crystal & symmetry & case & functional & remark & polycrystalline longitudinal elastic wave velocity vl [km/s] & speed of sound (shear waves, polycrystal) [km/s] & Debye temperature from elastic constants [K] & experimental value \\
\hline
ordered Ba0.5Sr0.5CrO3 & Fm-3m, #225 & - & PET-OMat-S (machine-learned potential) & not the ground state & 6.342 & 3.333 & 482.6 & - \\
NiMo3 & Pm-3m, #221 & keeping the Fe3Ni lattice & MACE-MPA-0 (machine-learned potential) & - & 8.002 & 3.416 & 508.0 & - \\
BeNaAs & F-43m, #216 & - & GGA-PBE & - & 4.985 & 2.576 & 335.6 & - \\
pyrite-type iridium(IV) oxide & - & - & SevenNet-0 (machine-learned potential) & - & 5.726 & 2.799 & 434.3 & - \\
CoMn & Pm-3m & - & MACE-MPA-0 (machine-learned potential) & - & 6.342 & 3.640 & 527.5 & - \\
AgZr & R-3m, #166 & - & GGA-PBEsol & - & 3.951 & 1.615 & 203.3 & - \\
wurtzite SiGe & P63mc & - & GGA-PBE & - & 6.227 & 3.820 & 448.8 & - \\
copper(II) aluminate (CuAl2O4) & Fd-3m, #227 & - & CHGNet 0.3.0 (machine-learned potential) & - & 7.605 & 3.454 & 544.0 & - \\
ordered AlP0.25As0.5Sb0.25 & Cm, #8 & - & GGA-PBE & - & 5.730 & 3.287 & 375.2 & - \\
L12 Ni3Co & Pm-3m, #221 & - & MEAM (force field) & - & 6.027 & 3.268 & 488.4 & - \\
cubic Sn3Y & - & - & PET-OMat-S (machine-learned potential) & - & 3.306 & 1.493 & 168.4 & Debye temperature = 210 K (calorimetric) \\
B2 HfRu & Pm-3m, #221 & - & PET-MAD-S 1.6 (machine-learned potential) & - & 4.418 & 2.509 & 323.0 & - \\